C16H12N2O8PtS4 (P-1): calculated and measured properties

Volume. Measurements give 11.49 Å³/atom (173 K, diffraction). Calculations give 11.22 Å³/atom with rVV10, 11 Å³/atom with r²SCAN+rVV10 and 11.13 Å³/atom with r²SCAN+D3(BJ).